Computed values

According to r2SCAN+U, La4Cr2O4I9 (C2/m) has an enthalpy of formation of -2.15 eV/atom.

According to r2SCAN+rVV10, orthorhombic SnUTe₄ (Imm2, orthorhombic) has an enthalpy of formation of -0.61 eV/atom.

According to r²SCAN, tetragonal BeB₂S₄ (I4̄, tetragonal) has an enthalpy of formation of -0.67 eV/atom.

According to r2SCANh, CaZn2P2 (P-3m1) has an enthalpy of formation of -0.87 eV/atom.

According to r²SCAN, cubic PtHgRb₂F₆ (Fm3̄m, cubic) has an enthalpy of formation of -2.04 eV/atom.

According to r²SCAN, hexagonal Co₃Np₂Si (P6₃/mmc, hexagonal) has an enthalpy of formation of -0.34 eV/atom.

At the r²SCAN level, Os3Ir2Cu3 (P-6m2) shows an enthalpy of formation of 0.07 eV/atom.

At the r2SCAN+rVV10 level, tetragonal TlBr₂ (I4₁/a, tetragonal) shows an enthalpy of formation of -0.71 eV/atom.

According to r²SCAN, monoclinic Be₂Bi₂O₅ (C2, monoclinic) has an enthalpy of formation of -1.72 eV/atom.

At the r²SCAN level, triclinic OsIrLi₄O₇ (P1, triclinic) shows an enthalpy of formation of -1.56 eV/atom.

According to PBE, monoclinic ThCaAs₂S₂ (Pm, monoclinic) has an enthalpy of formation of -1.48 eV/atom.

At the r²SCAN level, orthorhombic In₂Sr₃P₄ (Pnnm, orthorhombic) shows an enthalpy of formation of -1.02 eV/atom.

At the r²SCAN level, hexagonal samarium orthophosphate (SmPO₄) (P6₂22, hexagonal) shows an enthalpy of formation of -3.24 eV/atom. As measured, SmPO4 (monazite, P21/c) has a formation enthalpy of -1966 kJ/mol (powder, 298.15 K, high temperature drop solution calorimetry).

At the r2SCAN+rVV10 level, KTh2Te6 (Amm2) shows an enthalpy of formation of -1.28 eV/atom.

According to HSE06, MoPO4 (Cmcm) has an enthalpy of formation of -2.08 eV/atom.

According to PBE, cubic caesium aluminate (CsAlO₂) (Fd3̄m, cubic) (no spin) has an enthalpy of formation of -2.49 eV/atom.